Computed values

PBEsol run on Ca2PN3 [Cmc21] finished: lowest optical phonon frequency at Γ (imaginary shown as negative) = 134.5 cm⁻¹, mean high-frequency relative permittivity = 4.731, directionally averaged long-wavelength refractive index = 2.175
r²SCAN run on monoclinic W₂V₂Si₃Ge [Pm] finished: E_form = -0.08 eV/atom
PBEsol run on cubic tungsten triselenide (WSe₃) [Im3̄], ε_biax = -1% in the (001) plane finished: lowest optical phonon frequency at Γ (imaginary shown as negative) = 88.94 cm⁻¹
HSE06 run on orthorhombic Ti₃Mo₅ [Fmmm] finished: volume = 15.5 A^3/atom
r²SCAN run on tetragonal In₂Ga₅As₇ [I4̄m2] finished: theoretical direct band gap = 0.530 eV
PET-OMAD-S (machine-learned potential) run on orthorhombic TaMoPt₂Al₄ [Pmmm] finished: isotropic shear modulus μ (Hill approximation) = 64.10 GPa, VRH-averaged elastic modulus E = 171.7 GPa, Voigt-Reuss-Hill Poisson ratio ν_VRH = 0.340, polycrystalline longitudinal sound velocity = 4.957 km/s, polycrystalline transverse sound velocity = 2.443 km/s, Debye temperature (elastic) = 331.3 K
LDA run on rhombohedral ZrSHCl [R3m], -1.2% axial strain in the [11̄00] direction finished: volume = 15.7 A^3/atom
TASK run on LiAlS2 [I-42d] finished: electron effective mass = 0.43 m0
r²SCAN run on tetragonal HfAu₃ [I4/mmm] finished: theoretical energy band gap = 0.00 eV
r²SCAN run on cubic calcium ferrate(IV), using the SrFeO₃ cell parameters (remark: without LO-TO splitting) finished: maximum zone-center phonon frequency (no LO-TO splitting) = 541 cm⁻¹
HISS run on CdHfF6 [Fm-3m], at 16 GPa finished: theoretical energy band gap = 8.89 eV
HSE06+BSE run on orthorhombic strontium hafnium oxide (SrHfO₃) [Cmcm], ε_biax = -1.5% in the (001) plane finished: binding energy E_bind of the lowest momentum-direct exciton = 0.442 eV, BSE refractive index at 589 nm = 2.105
HSE06 run on trigonal RaCd₂Sb₂ [P3̄m1] finished: lowest optical phonon frequency at Γ (imaginary shown as negative) = 40.97 cm⁻¹
r²SCAN run on tetragonal ScRh₂NiB [P4/mmm], ε_biax = -1.5% in the (110) plane finished: a-axis lattice constant = 4.096 Å, unit-cell edge length c = 3.799 Å, mass density = 8.349 g/cc, average nearest-neighbor distance = 2.138 Å, shortest B–neighbor distance in the first coordination shell = 1.899 Å, d_max from B to its first coordination shell = 2.048 Å
GW (G₀W₀@HSE06) run on orthorhombic Ba₂Ta₂O₇ [Imma], applied [001]–[010] shear of +1.2% finished: theoretical direct band gap = 5.236 eV
PET-MAD-S 1.6 (machine-learned potential) run on monoclinic Rb₂LaBiTe₄ [P2/m] finished: E_form = -1.25 eV/atom
r²SCAN run on Au3TaTe4 [P-43m] (remark: doubtful) finished: electron effective mass = 0.81 m0
HSE06 run on Pt2GeO6 [C2/m] finished: theoretical energy band gap = 3.24 eV
PBEsol run on orthorhombic RuPtCuAl₃ [Amm2] finished: electronic DOS in a window of about ±0.2 eV centered on the Fermi energy = 0.500 states/eV per atom, isotropic shear modulus μ (Hill approximation) = 71.82 GPa, VRH-averaged elastic modulus E = 188.2 GPa, polarization-averaged intraband plasma energy = 4.707 eV, orientationally averaged ρλ figure of merit = 11.03 10⁻¹⁶ Ω m², Voigt-Reuss-Hill Poisson ratio ν_VRH = 0.310
PBEsol run on orthorhombic CoNiAgIr [Pmm2] (remark: without LO-TO splitting) finished: maximum zone-center phonon frequency (no LO-TO splitting) = 259 cm⁻¹
HSE06 run on BaAl2S2Se2 [Cccm] finished: a-axis lattice constant = 6.086 Å, lattice constant b = 11.31 Å, unit-cell edge length c = 11.24 Å, mass density = 3.548 g/cc, average nearest-neighbor distance = 2.449 Å, mean interatomic distance between barium and its 8 nearest neighbouring atoms = 3.352 Å
PBEsol run on Cd2SnSiP4 [I-42m] finished: incompressibility = 73 GPa
HISS run on NaLi2Zr3Rh3Sn3 [Imm2] finished: lowest optical phonon frequency at Γ (imaginary shown as negative) = 106.2 cm⁻¹
SCAN run on AlB2-type chromium diboride finished: net spin moment = 0.68 μB/atom
PET-MAD-S 1.6 (machine-learned potential) run on monoclinic Cs₂InGaSe₄ [C2] finished: E_form = -1.14 eV/atom
MACE-MPA-0 (machine-learned potential) run on monoclinic AuGeTe₄ [C2/m], ε_biax = +1.2% in the (010) plane (remark: without LO-TO splitting) finished: maximum zone-center phonon frequency (no LO-TO splitting) = 155 cm⁻¹
LDA run on L12 CoPt₃, applied [110]–[001] shear of +2.4% finished: electronic DOS in a window of about ±0.2 eV centered on the Fermi energy = 1.359 states/eV per atom, ⟨v_F⟩ = 3.294 10⁵ m/s, spin polarization around the Fermi energy = -38.26 %, largest local magnetic moment (spin contribution) = 1.723 μB, energy difference ΔE with respect to the unstrained lattice = 3.383 meV/atom, stress in shear = 3.304 GPa; vs experiment: unstrained CoPt3 (Pm-3m): ordered moment = 1.64 μB (for Co, polarized neutron diffraction)
LDA run on tetragonal Rb₂MgH₄ [I4/mmm] finished: static relative permittivity = 7.4
rVV10 run on PtS2Cl6 [P-1], at 6 GPa (remark: without LO-TO splitting) finished: maximum zone-center phonon frequency (no LO-TO splitting) = 459 cm⁻¹
optPBE-vdW run on hexagonal Fe₃InSn₂ [P6/mmm] (remark: not the ground state) finished: electronic DOS in a window of about ±0.2 eV centered on the Fermi energy = 0.616 states/eV per atom, spin polarization around the Fermi energy = -23.93 %, largest local magnetic moment (spin contribution) = 1.988 μB
PET-OMat-S (machine-learned potential) run on tetragonal Ti₃Zn₂Ga [P4/mmm], ε_biax = +0.75% in the (001) plane finished: energy difference ΔE with respect to the unstrained lattice = 0.456 meV/atom, mean biaxial stress (tension positive) = 0.597 GPa
SevenNet-l3i5 (machine-learned potential) run on tetragonal VTiCN [I4₁md] finished: lowest optical phonon frequency at Γ (imaginary shown as negative) = 110.3 cm⁻¹